First-principles data

DFT (PBEsol) gives VCrB₇C [#6] (+0.75% biaxial strain in the (001) plane) a mean density of states in a window of roughly ±0.2 eV centred on E_F of 0.123 states/eV per atom, an elastic strain energy of 1.692 meV atom⁻¹ and a mean in-plane normal stress in the tension-positive convention of 4.784 GPa.
LAK gives In₄NPAs₂ [#160] a mean density of states in a window of roughly ±0.2 eV centred on E_F of 0.076 states/eV per atom.
DFT (PBE) gives SnPtTe4 [P2/m] a mean density of states in a window of roughly ±0.2 eV centred on E_F of 0.369 states/eV per atom.
r2SCAN meta-GGA gives NbWS₂Te₂ [#187] (-3.6% biaxial strain in the (0001) plane) a mean density of states in a window of roughly ±0.2 eV centred on E_F of 0.553 states/eV per atom.
PBE+D3(BJ) gives TaMoS₄ [#187] (+2% biaxial strain in the (0001) plane) a mean density of states in a window of roughly ±0.2 eV centred on E_F of 0.401 states/eV per atom, an elastic strain energy of 11.27 meV atom⁻¹ and a mean in-plane normal stress in the tension-positive convention of 5.034 GPa.
DFT-LDA predicts that CsCl-type MgPd [Pm-3m] has a mean density of states in a window of roughly ±0.2 eV centred on E_F of 0.405 states/eV per atom.
DFT (PBEsol) gives TaGeSi [#107] (+0.75% biaxial strain in the (001) plane) a mean density of states in a window of roughly ±0.2 eV centred on E_F of 0.290 states/eV per atom and an average electron speed at the Fermi level of 7.519 10⁵ m/s.
SCAN predicts that cubic Laves phase LuFe₂ (spins ferromagnetic) has a mean density of states in a window of roughly ±0.2 eV centred on E_F of 0.999 states/eV per atom, a spin polarization P close to the Fermi level of -63.00 % and a maximum atom-resolved spin moment of 2.339 Bohr magnetons. Experiment gives LuFe2 (Fd-3m) an ordered moment of 1.67 μB (for Fe, polarized neutron scattering).